Experiment gives CoTa2O6 (trirutile, P42/mnm) a band gap of 3.22 eV (powder, UV-Vis diffuse reflectance). We ran PBEsol0 on trirutile cobalt tantalate (spins alternating (001) planes) and found that its theoretical lowest direct band-gap energy E_dir is 4.442 eV and its highest spin moment of any atom is 2.722 μ_B. Experimentally, unstrained MgF2 (P42/mnm) has a band gap of 12.4 eV (reflectance). We ran GW (G₀W₀@PBE) on rutile-type magnesium fluoride (+2% biaxial strain in the (001) plane, other dimensions held) and found that its theoretical lowest direct band-gap energy E_dir is 10.88 eV.